Computed values

Within r2SCAN meta-GGA, sillenite Bi12GeO20 is found to have a formation energy of -1.36 eV/atom. Y2LaO4 [Cmcm] was studied in r2SCAN meta-GGA, where its formation energy equals -3.55 eV/atom. SnAu2ZnTe4 [I-42m] (face: (0 0 1)) was studied in r²SCAN+rVV10, where its proportion of the equilibrium crystal habit covered by {001} faces equals 38 %. NaAuIn3Bi [Cmcm] was studied in r2SCAN meta-GGA, where its compression modulus equals 48 GPa. Rh4NbSb [I4/mmm] was studied in r2SCAN meta-GGA, where its formation energy equals -0.47 eV/atom. Within G₀W₀@r²SCAN, delta-lithium aluminate is found to have a calculated min. direct gap (G0W0, incl. SOC) of 9.95 eV and a calculated energy of the minimum direct gap above E_g in G₀W₀ with SO coupling of 0.23 eV. the (100) BaSrTe2O6 surface [P21] was studied in r²SCAN+rVV10, where its semi-local DFT ionization potential (IP) equals 5.73 eV and its electron affinity (semilocal DFT) equals 1.63 eV. RuMo3TaTi2 [Pnma] (compare: mixture) was studied in DFT-LDA, where its LDA equilibrium volume equals 14.93 Å3/atom and its E_f (LDA) equals -0.323 eV/atom. SnYS2I [Pnma] was studied in r²SCAN+rVV10, where its cell volume per atom equals 29.5 Å3/atom. Within r²SCAN+rVV10, the (0001) Zr4CsN5 surface [P63/mmc] is found to have a γ_surf of 0.26 J/m². Within r2SCAN meta-GGA, the (20-21) D019 Co3W surface [P63/mmc] is found to have a γ_surf of 2.99 J/m². Within DFT (PBEsol), CaMg3Pt2Ga2 [P3m1] is found to have a compression modulus of 68 GPa. Within r2SCAN meta-GGA, the (100) W2VTi surface [Fm-3m] is found to have a γ_surf of 2.84 J/m². Within HSEsol, CuCd2B2F14 [P-1] (remark: the magnetic order is undecided) is found to have a largest site-resolved magnetic moment of 0.56 μ_B, a saturation magnetization of 0.00 T and an energy by which FM order is favored over the best competing order of -1 meV per magnetic atom. Al2Ru [Fddd] was studied in HSE06 hybrid DFT, where its calculated energy band gap equals 0.59 eV. In the lab, it shows a band gap of 0.3 eV (polycrystal, 95% dense, Arrhenius fit of resistivity above 500 K). Within r2SCAN meta-GGA, the (0001) AlLiC surface [P63mc] (remark: may be polar) is found to have a γ_surf of 1.46 J/m². BaSiC3 [R-3m] was studied in r2SCAN meta-GGA, where its formation energy equals -0.24 eV/atom. Cu3Ge2Nb2O12 [P-1] was studied in r²SCAN+U, where its calculated energy band gap equals 2.24 eV. zinc-blende BeS [F-43m] was studied in r2SCAN meta-GGA, where its net magnetic moment μ equals 0.00 μB per atom. Within r2SCAN meta-GGA, Mg5Ba5Li4K6H30 [P1] is found to have a cell volume per atom of 13.9 Å3/atom. Within r2SCAN meta-GGA, ThH2S [Pmmn] is found to have a volumetric mass density of 7.71 g cm⁻³, an energy relative to competing phases of -61 meV/atom and a cohesive energy of 4.67 eV/atom. the (112) Cd2Zn4N3H6F9 surface [Cmc21] was studied in r2SCAN meta-GGA (remark: perhaps lowered by a distortion), where its γ_surf equals 0.45 J/m². Within r2SCAN meta-GGA, gadolinium zirconate [Pmm2] is found to have a cell volume per atom of 13.4 Å3/atom. Within r2SCAN meta-GGA, the (10-11) Al3CoTi2 surface [R-3m] is found to have a γ_surf of 1.78 J/m².